First-principles data

DFT (r2SCAN) run on Ho2LuN3 [P-3m1] (remark: 4f levels left out) finished: energy above the convex hull = 4 meV/atom, calculated density = 10.85 g/cc
r²SCAN+rVV10 run on Ag8SiTe6 [Pmn21] finished: energy above the convex hull = 0.0 meV/atom, energy of cohesion = 3.10 eV atom⁻¹, calculated density = 7.16 g/cc, ΔEf with SOC = -0.077 eV atom⁻¹ [lab value: Ag8SiTe6 (F-43m): formation enthalpy -229.4 kJ/mol, or -0.1585 eV/atom (table lists minus the enthalpy); Ag8SiTe6 (γ, cubic, F-43m): density 7.21 g/cm³ (298 K, calculated from lattice parameter, X-ray)]